DFT results

[B3LYP, Reuss's bound, as under hydrostatic pressure] diopside (CaMgSi2O6) in C2/c: bulk modulus B0 = 95 GPa [measured: bulk modulus = 114.6 GPa (Brillouin scattering)]